DFT results

At the DFT-PBEsol level, MgSc2HfO (P4/mmm) shows a cell volume per atom of 17.3 Å3/atom.
According to DFT-PBEsol, SnGe11 (C222) (-1.5% biaxial strain in the (010) plane) has a cell volume per atom of 23.4 Å3/atom.
At the rVV10 level, C4H5IN2O (P-1, #2) (-1.5% biaxial strain in the (010) plane) shows a cell volume per atom of 11.5 Å3/atom. In the lab, unstrained C4H5IN2O (P-1) shows a volume of 12.42 Å³/atom (296 K, diffraction).
At the SOGGA11 level, Pd3InSn2 intermetallic (P-6m2, #187) shows a cell volume per atom of 21.0 Å3/atom.
According to DFT-HSE06, Pd3FePt4 intermetallic (P4/mmm, #123) has a cell volume per atom of 14.8 Å3/atom.
At the DFT-PBEsol level, Nb2MoGa2 intermetallic (P4/mbm, #127) shows a cell volume per atom of 15.9 Å3/atom.
According to EAM (force field), Fe3PtPdNi7 (Fmmm) has a cell volume per atom of 11.6 Å3/atom.
According to DFT-PBEsol, Ti4AlN3 (P63/mmc) (+3% biaxial strain in the (10-10) plane) has a cell volume per atom of 11.6 Å3/atom. As measured, unstrained Ti4AlN3 (P63/mmc) has a volume of 11.33 Å³/atom (diffraction).
At the DFT-PBEsol level, Ba3Mn2O5 (barium manganese oxide) (Immm, #71) shows a cell volume per atom of 16.0 Å3/atom.
At the MACE-MPA-0 (machine-learned potential) level, CoCu3Al2 (P4mm) shows a cell volume per atom of 12.3 Å3/atom.
At the DFT-HSE06 level, SiGe3N4O2 (P1) shows a cell volume per atom of 13.3 Å3/atom.
According to DFT-HSE06, Fe6Co2PtNi intermetallic (P4mm, #99) has a cell volume per atom of 12.5 Å3/atom.
At the PET-OMat-S (machine-learned potential) level, Sn3Si7 (tin silicide) (Cm, #8) shows a cell volume per atom of 24.5 Å3/atom.
At the DFT-PBEsol level, Lu3Bi3Al2N (Fmm2) shows a cell volume per atom of 24.6 Å3/atom.
At the DFT-r2SCAN level, GaIn5P3Sb3 (P3m1, #156) shows a cell volume per atom of 29.3 Å3/atom.
At the r2SCAN+rVV10 level, Te (R-3) (at 1.5 GPa) shows a cell volume per atom of 32.7 Å3/atom. In the lab, Te (P3121) at ambient pressure shows a volume of 34.00 Å³/atom (diffraction).
According to rVV10, Cd2SSe (R3m, #160) has a cell volume per atom of 22.9 Å3/atom.
At the r2SCAN+D3(BJ) level, Kr (P63/mmc, #194) shows a cell volume per atom of 46.3 Å3/atom.
According to DFT-r2SCAN, Au4Ga intermetallic (I-42m, #121) has a cell volume per atom of 18.9 Å3/atom.
According to PET-OMat-S (machine-learned potential), Mn3Co5Ni2 intermetallic (P3m1, #156) has a cell volume per atom of 10.7 Å3/atom.
According to r2SCAN+D3(BJ), SbS2 (Pa-3, #205) has a cell volume per atom of 22.2 Å3/atom.
According to MACE-MPA-0 (machine-learned potential), CdZn5SSe5 (P3m1) (-1.6% uniaxial strain along [11-20]) has a cell volume per atom of 24.0 Å3/atom.
According to HSE06+D3(BJ), C8H18N2O4 (C2/m, #12) (at 1 GPa) has a cell volume per atom of 7.7 Å3/atom. In experiments on C8H18N2O4 (C2/m) at ambient pressure, the volume is 8.38 Å³/atom (298 K, diffraction).
At the DFT-r2SCAN level, AlGa2N2As (P3m1, #156) shows a cell volume per atom of 14.4 Å3/atom.